First-principles data

Cd₄Bi₂O [I4/mmm, No. 139] by LDA → electronic density of states near the Fermi level (within about 0.2 eV) 0.314 states/eV per atom
Sr₂NbO₄ [I4/mmm, No. 139] by HISS → electronic density of states near the Fermi level (within about 0.2 eV) 0.264 states/eV per atom
CrHfAs₂ [P3̄m1, No. 164], (0001) biaxial strain, ε = -1% by HSEsol → calculated E_gap 0.00 eV
MgPd₂Ga [P4/mmm, No. 123] by SevenNet-0 (machine-learned potential) → lowest zone-center optical phonon frequency (negative if imaginary) 81.79 cm⁻¹
Sc₅C [R3̄m, No. 166] by PET-OMAD-S (machine-learned potential) → compression modulus 58 GPa
CaIrMnSi₂ [I4̄m2, No. 119] by PBEsol (remark: without LO-TO splitting) → highest optical phonon frequency at Γ 387 cm⁻¹
Y₂Cu₃Ga [Cm, No. 8] by r2SCAN → formation energy -0.41 eV per atom
Bi₄TeSe₅ [Cm, No. 8] by rVV10 → Voigt–Reuss–Hill shear modulus 20.63 GPa, modulus of elasticity (Hill average) 52.06 GPa, maximum phonon frequency at Γ (simulation cell) 162.7 cm⁻¹, mixing energy relative to Bi₂Te₃ and Bi₂Se₃ in the R3̄m structure -1.587 meV atom⁻¹, Poisson's ratio νH in the Hill approximation 0.262
CaPd₂Sb [R3̄m, No. 166] by PBEsol → lowest zone-center optical phonon frequency (negative if imaginary) 49.62 cm⁻¹, 300 K lattice-scattering resistivity in the basal plane 21.05 micro-ohm cm, phonon-induced electrical resistivity in the c direction at room temperature 94.68 micro-ohm cm, electron-phonon coupling constant λ 0.680, electron mean free path λ (300 K) 5.072 nm
Cd₄Zn₃S₇ [R3m, No. 160] by r2SCAN → lowest zone-center optical phonon frequency (negative if imaginary) 25.19 cm⁻¹, mean κ_lat (T = 300 K) 6.444 W/mK, phonon thermal conductivity perpendicular to the c-axis at room temperature 6.997 W/mK, c-axis lattice thermal conductivity at room temperature 5.338 W/mK, directionally averaged lattice thermal conductivity at room temperature without isotope scattering 6.641 W/mK
CsIS₂O [Cm, No. 8] by vdW-DF2 → mixing energy relative to CsIO₃ and CsIS₃ in the R3m structure 57.30 meV atom⁻¹
GaAl2P2Sb [I-4m2], -3.6% uniaxial strain along [001] by HSE06 → calculated lowest direct band-gap energy E_dir 1.637 eV
AcSCl [F4̄3m, No. 216], (111) biaxial strain, ε = -0.5% by PBEsol → volume per atom 27.9 Å³ per atom
hexagonal diamond Si [P6₃/mmc, No. 194] by r2SCAN (remark: without LO-TO splitting) → highest optical phonon frequency at Γ 514 cm⁻¹ [expt.: highest zone-centre phonon = 516 cm⁻¹ (4-layer polytype, powder, Raman at room temperature)]
Nb₂CuCS₂ [P3m1, No. 156], pressure: 10 GPa by r2SCAN → electronic density of states near the Fermi level (within about 0.2 eV) 0.245 states/eV per atom
Cu2CdGeSSe3 [Cm], at 3 GPa by r2SCAN → cell parameter a 7.956 Å, unit cell dimension b 7.980 Å, c lattice constant 6.660 Å, crystal density 5.656 g/cm³, mean distance to the closest neighbouring atom 2.326 Å, shortest S nearest-neighbour distance 2.235 Å